Calculations on MgZn₂O₃ [#119] with PBEsol yield a mean atomic volume of 11.8 Å³ per atom.

With HSE06, we obtain for Cs2MgH4 [I4/mmm] (+0.8% uniaxial strain along [100]) a mean atomic volume of 19.9 Å³ per atom. As measured, unstrained Cs2MgH4 (Pnma) has a volume of 23.59 Å³/atom (diffraction).